Calculated properties

Formula	Space group	System	Functional	Remark	Result	observed
Cd5Se2Te3	R3m	-	AM05	-	average volume per atom 32.3 Å³/atom	-
Ag5Sn	R32	+3.6% biaxial strain in the (10-10) plane	HSE12s	doubtful: the k-mesh, or the interpolation on it, may be too coarse	DOS within ~0.2 eV of E$_{F}$ 0.211 states/eV per atom	-
TaNb$_{2}$Ru$_{3}$Ni$_{3}$Cu$_{3}$	P-1, No. 2	-	DFT-PBEsol	-	K$_{0}$ 239 GPa	-
PdAu$_{2}$Zn$_{2}$	R-3m, No. 166	-1.5% biaxial strain in the (0001) plane	DFT (r2SCAN)	-	lattice parameter a 4.245 Å; length of lattice vector c 14.71 Å; density 13.70 g/cm³; average nearest-neighbor distance 2.599 Å; shortest center-to-vertex distance in the Au coordination polyhedron 2.594 Å; distance from gold to the furthest atom in its first coordination sphere 3.298 Å	-
SrMg$_{2}$S$_{3}$	P-3m1, No. 164	-	DFT (r2SCAN)	-	electron effective mass 0.48 mₑ	-
indium(III) nitride	P-6m2, No. 187	-	DFT (r2SCAN)	without LO-TO splitting	highest phonon wavenumber at q = 0 (without LO–TO splitting) 302 cm^-1	InN (F-43m): highest zone-centre phonon = 457 cm⁻¹ (film, Raman scattering)
HgSnCl$_{6}$	R-3, No. 148	-	DFT (LDA)	without LO-TO splitting	highest phonon wavenumber at q = 0 (without LO–TO splitting) 297 cm^-1	-
Nb$_{2}$Pt	I4/mcm, No. 140	+0.8% biaxial strain in the (001) plane	PET-MAD-S 1.6 (machine-learned potential)	-	average volume per atom 17.9 Å³/atom	-
ZnAl$_{2}$GeN$_{4}$	Pm, No. 6	on the lattice of ZnAl2SnN4	DFT (r2SCAN)	-	frequency of the lowest Γ-point optical mode (negative values denote imaginary frequencies) 146.3 cm^-1	-
HfReSe$_{2}$Te$_{2}$	P-6m2, No. 187	-	r2SCAN+rVV10	-	formation energy -0.37 eV per atom	-
Zr$_{3}$N$_{2}$	R-3m, No. 166	-	PET-OMat-S (machine-learned potential)	-	average volume per atom 14.6 Å³/atom	-
Y4Te5Se3	Fmm2	-	DFT (r2SCAN)	doubtful: the cell and its end members may not have kept one structure	excess enthalpy over a mechanical mixture of P4/nmm YTe$_{2}$ and P4/nmm YSe$_{2}$ 38.72 meV/atom	-